{"compound": "Ta3S5Te", "system": "2D form", "method": "DFT-LDA", "remark": "doubtful", "density of states within about 0.2 eV of the Fermi level [states/eV per atom]": 0.336}
{"compound": "hexagonal NiSe", "system": "-2% biaxial strain in the (11-20) plane", "method": "DFT-LDA", "volume [Å³/atom]": 14, "observed": "unstrained NiSe (P63/mmc): volume 15.51 Å³/atom (diffraction)"}
{"compound": "MgZnO2", "space_group": "R-3m", "system": "-4.5% biaxial strain in the (0001) plane", "method": "MACE-MPA-0 (machine-learned potential)", "volume [Å³/atom]": 9}
{"compound": "Mg3Sb2", "space_group": "P-3m1", "system": "-1.5% biaxial strain in the (0001) plane", "method": "DFT (PBEsol)", "remark": "without LO-TO splitting", "highest zone-center phonon frequency [cm-1]": 252}